GaSc2N3 (I4/mmm, tetragonal)
functional: DFT-LDA
V/N: 10.4 Å³ per atom

Si11GeN16 (P1, triclinic), uniaxially strained by +1% along [001]
functional: DFT (PBEsol)
V/N: 10.7 Å³ per atom

NiAgAsCl (R3m, rhombohedral), under 20 GPa
functional: PBE+rVV10L
V/N: 14.8 Å³ per atom

Hf2ZrNbO8 (Amm2), +1.5% uniaxial strain along [100]
functional: PET-OMat-S (machine-learned potential)
V/N: 11.3 Å³ per atom

Pb2TeS (R-3m, rhombohedral), uniaxially strained by +2% along [11-20]
functional: DFT (PBE)
V/N: 31.6 Å³ per atom

GaZnAgAs2 (P2/m, monoclinic)
functional: DFT-LDA
V/N: 18.7 Å³ per atom

Cd5S4Se (Imm2, orthorhombic), uniaxially strained by -1.2% along [001]
functional: PET-MAD-S 1.6 (machine-learned potential)
V/N: 26.0 Å³ per atom

zinc-blende InP (F-43m), -1% biaxial strain in the (001) plane
functional: DFT (PBE)
V/N: 26.2 Å³ per atom
measured: unstrained InP (F-43m): volume = 25.27 Å³/atom (diffraction)

GaIn2ScN4 (Cm, monoclinic)
functional: DFT (PBEsol)
V/N: 14.1 Å³ per atom

Sn3GeO4 (P2_1, monoclinic), -2% isotropic strain within the (010) plane
functional: rev-vdW-DF2
V/N: 17.6 Å³ per atom

marcasite-type ruthenium diarsenide
functional: MACE-MPA-0+D3(BJ) (machine-learned potential)
V/N: 16.6 Å³ per atom
measured: volume = 16.61 Å³/atom (diffraction)

NiPtCoRu (Pmmm, orthorhombic)
functional: vdW-DF-cx
V/N: 12.4 Å³ per atom